Calculated properties

In the lab, Ir (Fm-3m) at ambient pressure shows a band gap of 0 eV (a metal, no gap). We ran PBE on fcc Ir [Fm-3m] (at 12 GPa) and found that its calculated band gap is 0.00 eV.
When WIr2Al [P4/mmm] is calculated with r2SCAN, the elastic constant C13 is 202.4 GPa, the elastic constant C33 is 441.7 GPa, the elastic constant C44 is 205.8 GPa, the Drude plasma energy (mean over directions) is 5.872 eV, the Drude plasma energy (in the basal plane) is 5.867 eV and the Drude plasma energy (along c) is 5.881 eV.
When Li3Ag [Pm-3m] is calculated with PET-OMAD-S (machine-learned potential), the volume is 16.4 Å³/atom.
Experiment gives PbS (Fm-3m) a highest zone-centre phonon of 65.04 cm⁻¹ (300 K, zone-centre TO phonon). We ran PBEsol on galena (PbS) [Fm-3m] (remark: without LO-TO splitting) and found that its top optical phonon is 75 cm-1.